{"compound": "CrSCl", "system": "nanosheet, bilayer, parallel stacking, Cl over Cr", "method": "rVV10", "computed bandgap [eV]": 0.98}
{"compound": "tetragonal Zr3ScP2", "space_group": "I4mm, No. 107", "method": "OFR2", "computed bandgap [eV]": 0.00}
{"compound": "cubic InAu4La", "space_group": "F-43m, No. 216", "method": "PBEsol", "computed bandgap [eV]": 0.00}
{"compound": "monoclinic AgCuC4N6", "space_group": "C2/m, No. 12", "system": "superlattice with 1/1 periodicity", "method": "LDA", "computed bandgap [eV]": 2.58}
{"compound": "orthorhombic GaPd2Sr2", "space_group": "Fdd2, No. 43", "method": "HSEsol", "computed bandgap [eV]": 0.00}
{"compound": "orthorhombic NiCoSi2", "space_group": "Pmn21, No. 31", "system": "superlattice with 2/2 periodicity", "method": "r²SCAN", "computed bandgap [eV]": 0.00}
{"compound": "monoclinic PtV2Nb2", "space_group": "P2/m, No. 10", "system": "superlattice with 1/1 periodicity", "method": "PBEsol", "computed bandgap [eV]": 0.00}
{"compound": "orthorhombic NiTlCsSe2", "space_group": "Imm2, No. 44", "method": "r²SCAN", "computed bandgap [eV]": 0.41}
{"compound": "monoclinic BiK2SbS2Te2", "space_group": "P21/m, No. 11", "system": "superlattice with 2/2 periodicity", "method": "HSE06", "computed bandgap [eV]": 1.42}
{"compound": "α-PbO2-type SnO2", "space_group": "Pbcn", "method": "r²SCANh", "computed bandgap [eV]": 2.93, "lab value": "SnO2 (Pbcn): band gap = 3.74 eV (film, optical transmission)"}
{"compound": "HfZrSn2S8", "space_group": "P21/m", "system": "2 + 2 superlattice", "method": "HSE06+D3(BJ)", "computed bandgap [eV]": 0.88}
{"compound": "2H-GaP", "method": "HSE06", "computed bandgap [eV]": 2.14, "lab value": "GaP (wurtzite, P63mc): band gap = 2.13 eV (nanostructure, 4 K)"}